Compound & Symmetry & System & Theory & Remark & Result & experiment \\
\hline
corundum-type gallium sesquioxide & - & neutral V_Ga center, 40-atom simulation cell & LDA & - & total spin magnetic moment of the cell 3 μ_B; largest atomic spin magnetic moment 0.329 μ_B & - \\
Sr₂FeO₄ & - & thin (001)-oriented layer, thickness: approx. 12 Å, indexing: ordered cell, substitution: Mg for outermost Sr & PBE & doubtful & spin polarization near the Fermi level -39.54 % & - \\
graphite (carbon) & P6₃/mmc & two-dimensional crystal, 2-layer & HSE06 & doubtful & work function 4.33 eV & C (graphene monolayer, P63/mmc): work function = 4.4 eV (monolayer, UPS) \\
ordered Sb₂S₁.₅Te₁.₅ & - & two-dimensional crystal & PBE & - & cell length a 4.089 Å; b lattice parameter 7.282 Å; out-of-plane distance between the outermost atoms 7.246 Å & - \\
Ag8SO3 & F-43m & - & SevenNet-l3i5+D3(BJ) (machine-learned potential) & - & formation energy 0.06 eV per atom & - \\
antifluorite dimagnesium plumbide & - & - & PBEsol & - & volume per atom 26.9 Å3/atom & volume = 26.62 Å³/atom (diffraction) \\
HfZrTiSe₆ & Cm & - & PBE+D3(BJ) & - & average interlayer distance d 5.973 Å & - \\
Ti2GeSi3 & C2 & neutral Ti vacancy (next to 2 Ge and 8 Si), 36-atom cell & PBEsol & - & density of states N(E) averaged over approximately EF ± 0.4 eV 0.408 states/eV per atom & - \\
Si₄C₃Ge & P4̄3m & P_C center, 1 of 12 replaced & PBE & - & cell length a 4.747 Å; average distance from the dopant site to its 4 nearest neighbors 2.296 Å; relative change in volume per atom 3.128 % & - \\
AlTaTe4 & P2/m & - & r2SCAN & doubtful: the k-mesh, or the interpolation on it, may be too coarse & density of states N(E) averaged over approximately EF ± 0.2 eV 0.260 states/eV per atom & - \\
RbSn₂AsBr₂ & P6̄m2 & S_Br center, 1 of 8 replaced & r2SCAN+rVV10 & doubtful & substitution energy E_sub 0.86 eV & - \\
1T-HfSe2 & P-3m1 & sheet, 1 layer & HSE06@PBE & - & computed band gap 1.31 eV & HfSe2 (P-3m1): band gap = 1.13 eV (n-type) \\
In₃PAsSb & P3m1 & (112̄0) surface, thickness t = 6.5 Å & PBEsol & - & ionization potential 4.92 eV & - \\
ordered Si₀.₅Ge₀.₅ & Pmm2 & As_Ge center (site 3 of 4), 1 of 12 replaced & LDA & - & substitution energy E_sub 0.50 eV & - \\
B1 hafnium(III) nitride & - & (110) surface, thickness t = 4.8 Å & PBE & - & work function 3.58 eV & HfN (Fm-3m): work function = 3.7 eV \\
nickel monoaluminide & P2₁3 & (001) surface, thickness t = 9.3 Å & PBE & - & work function 4.35 eV & NiAl (Pm-3m): work function = 4.8 eV (single crystal, (110) face) \\
Pt₂Ni₃Cu & - & thin (001)-oriented layer, ~12 Å thick ({101} of the parent tetragonal lattice), outermost Ni replaced by Co & RPBE & - & work function 5.08 eV & - \\
Na₃GdBr₆ & R3 & neutral V_Na center (site 1 of 3), 30-atom simulation cell & PBE & - & mean outward displacement of first-shell atoms from the defect site 0.082 Å; maximum host-atom displacement 0.173 Å & - \\
IrRuNi₂Cu₄Al₈ & Immm & - & PBE & - & computed band gap 0.00 eV & - \\
niobium monoarsenide & I4₁md & (110) surface, thickness t = 6.1 Å & PET-OMat-S (machine-learned potential) & - & specific surface energy 1.77 J/m2 & - \\
ordered InTe₀.₂₅S₀.₂₅Se₀.₅ & Cm & - & PET-MAD-S 1.6+D3(BJ) (machine-learned potential) & - & volume per atom 30.1 Å3/atom & - \\
Ge3Si4 & Imm2 & P substituting for Si (site 6 of 8), 1 in 16 & GFN1-xTB (tight binding) & - & computed width of the largest electronic gap close to EF 0.207 eV; computed gap between the highest occupied and lowest unoccupied levels 0.000 eV & - \\
TiVC₂ & R3̄m & (101̄0) surface, thickness t = 4.3 Å & LDA & - & computed band gap 0.00 eV & - \\
ordered In₀.₇₅Ga₀.₂₅P & R3m & neutral In_P center (site 2 of 4), 32-atom simulation cell & PBEsol+D3 & doubtful & total spin magnetic moment of the cell 0.122 μ_B; largest atomic spin magnetic moment 0.030 μ_B & - \\